First-principles data

According to TASK, orthorhombic ZrGeO4 (space group Cmmm) has a computed direct band gap of 2.701 eV.
At the DD-r2SCANH level, SnWO5 (space group Cm) shows a computed direct band gap of 3.046 eV.
At the DFT-r2SCAN level, monoclinic CdZn2Te3 (space group Cc) ((001) in-plane biaxial strain of +1.5%, no out-of-plane cell relaxation) shows a computed direct band gap of 1.338 eV.
According to evGW@r2SCAN, monoclinic In2O3 (space group C2/m) has a computed direct band gap of 2.160 eV. In experiments on In2O3 (Ia-3), the band gap is 2.6 eV.
At the DD-RSH-CAM level, cubic RhAsSe (space group P2_13) (pressure: 20 GPa) shows a computed direct band gap of 1.996 eV.
At the HISS level, tetragonal Ba2GeO4 (space group I4/mmm) (uniaxially strained by +2% along [001]) shows a computed direct band gap of 5.593 eV, an energy relative to the unstrained structure of 2.221 meV/atom and a longitudinal stress in uniaxial tension (+) or compression (−) of 2.328 GPa.
According to TASK, cubic Tl3VSe4 (space group I-43m) has a computed direct band gap of 2.099 eV.
At the EV93 level, Ruddlesden-Popper Ba2ZrO4 ((001) in-plane biaxial strain of -4.5%, no out-of-plane cell relaxation) shows a computed direct band gap of 3.794 eV.
According to DFT-HSE06, hexagonal WSi2 (space group P6222) (+2% biaxial strain in the (10-10) plane) has a computed direct band gap of 0.988 eV.
According to DFT-HSE06, trigonal Cd5HgSe4Te2 (space group P3m1) (uniaxially strained by +3% along [11-20]) has a computed direct band gap of 0.477 eV, an energy relative to the unstrained structure of 3.604 meV/atom and a longitudinal stress in uniaxial tension (+) or compression (−) of 1.232 GPa.
At the RS-DDH level, tetragonal Al2CO (space group P-4m2) (+2% (001) biaxial strain) shows a computed direct band gap of 2.805 eV.
According to TPSSh, tetragonal NaNbO3 (space group P4mm) has a computed direct band gap of 3.530 eV. Experimentally, NaNbO3 (Pbcm) has a smallest direct gap of 4.45 eV (295 K, spectroscopic ellipsometry).
According to DFT-HSE06, NaYO2 (space group P63/mmc) has a computed direct band gap of 5.660 eV.
According to DFT-r2SCAN, tetragonal K2SrSnS4 (space group I-42m) (-4.5% (001) biaxial strain) has a computed direct band gap of 2.910 eV.
According to MN15, Zn2SnGeP4 (space group I-4) has a computed direct band gap of 3.200 eV.
According to MS0, tetragonal MoWSe6 (space group P4/n) has a computed direct band gap of 0.797 eV.
According to DFT-HSE06, 15R-ZnS (space group R3m) (+3.6% uniaxial strain along [11-20], other dimensions held) has a computed direct band gap of 3.228 eV. Experiment gives unstrained ZnS (cubic, F-43m) a band gap of 3.67 eV (298 K).
At the DFT-r2SCAN level, monoclinic In2Ga3As4Sb (space group Cm) shows a computed direct band gap of 0.306 eV.
According to vdW-DF2, monoclinic Ge5Si3 (space group Pm) has a computed direct band gap of 0.288 eV.
At the B3LYP level, monoclinic CsAlSe3 (space group Cc) (-0.8% (001) biaxial strain) shows a computed direct band gap of 3.161 eV.
At the DFT-r2SCAN level, BeCd3S4 (space group P-43m) (on the lattice of BeZn3S4) shows a computed direct band gap of 2.829 eV.
According to DFT-HSE06, tetragonal BeO (space group P4_2/mnm) (uniaxially strained by +1.5% along [100]) has a computed direct band gap of 9.128 eV. In the lab, unstrained BeO (P63mc) shows a band gap of 10.6 eV.
At the DFT-HSE06 level, SnSi2 (space group I41/amd) (on the lattice of GeSi2) (remark: doubtful) shows a computed direct band gap of 0.341 eV.
According to r2SCAN0, ZrHf2SSe5 (space group P3m1) has a computed direct band gap of 2.587 eV.